Task: estimate the DFT-PBEsol result for BaSrZr2O6 in P4/mmm, no. 123 ([001] axis strained uniaxially by +0.8%) (remark: doubtful).
Answer: directional harmonic mean hole mass ⟨1/mh*⟩⁻¹ 1.216 m_e

Q: What does Stillinger-Weber (force field) give for Cd3ZnS4 in P-43m (-0.5% biaxial strain in the (001) plane)?
A: The frequency of the lowest Γ-point optical mode (negative values denote imaginary frequencies) is 130.4 cm⁻¹.

Task: estimate the PET-MAD-S 1.6 (machine-learned potential) result for TaSnS2 in P6_3/mmc, no. 194 (-1% equibiaxial strain in (0001)).
Answer: strain-induced change in total energy 2.433 meV atom⁻¹ and mean biaxial stress (tension positive) -1.899 GPa

Q: What does PET-OMat-S (machine-learned potential) give for zinc blende indium bismuthide?
A: The formation energy from the elements is 0.03 eV per atom.

Q: What does DFT-PBEsol give for Mg3ZnO4 in Pm-3m?
A: The shear sound speed (polycrystalline) is 5.008 km s⁻¹ and the θD^el is 781.0 K.

Q: What does PET-OMat-S (machine-learned potential) give for spinel MgLu2S4 (+1.2% equibiaxial strain in (001))?
A: The V/N is 23.9 Å³ per atom.
Measurements on unstrained MgLu2S4 (Fd-3m) find a volume of 23.44 Å³/atom (diffraction).

Q: What does DFT-PBEsol give for cubic LaAlO3 in Pm-3m (-2.4% biaxial strain in the (111) plane)?
A: The effective mass of electrons is 0.50 m_e.

Q: What does DFT-PBEsol give for SnS in Pnma (+1.5% biaxial strain in the (100) plane)?
A: The first-shell S bond distance (max.) is 2.680 Å and the out-of-plane strain ε⊥ for the (100) orientation is -0.963 %.

Task: estimate the EAM (force field) result for FeAg in P4/mmm (on the lattice of FePt) (remark: without LO-TO splitting).
Answer: maximum zone-center phonon frequency (no LO-TO splitting) 291 cm⁻¹

Q: What does DFT-PBE give for Cu2ClBr in P3m1?
A: The unit cell dimension a is 3.943 Å, the unit-cell parameter c is 19.52 Å, the calculated density is 4.595 g cm⁻³ and the ⟨dNN⟩ is 2.391 Å.

Q: What does DFT-PBE give for SnSi6C7 in R3m, no. 160 ([11-20] axis strained uniaxially by +3%)?
A: The V/N is 11.5 Å³ per atom.

Task: estimate the LDA (VWN) result for CrSb (chromium antimonide) in P6_3/mmc, no. 194 (lattice parameters set to CrAs values).
Answer: total magnetic moment per atom 0.87 μB per atom

Task: estimate the DFT (LDA) result for TiSiC2 in P3m1, no. 156 (ε_biax = +2% in the (0001) plane, all other strains zero).
Answer: ⟨dNN⟩ 1.938 Å, minimum first-shell distance around Ti 1.981 Å and first-shell Ti bond distance (max.) 2.068 Å

Task: estimate the rVV10 result for Sn4Ge4Se7Te in Pm, no. 6 ([100] axis strained uniaxially by +3%).
Answer: V/N 28.0 Å³ per atom

Q: What does PET-MAD-S 1.6 (machine-learned potential) give for In2GaP2As in P3m1?
A: The K0 is 64 GPa.

Task: estimate the TPSS result for Ti3VO8 in Cmmm, no. 65 (+2.4% equibiaxial strain in (001)).
Answer: theoretical bandgap energy 0.00 eV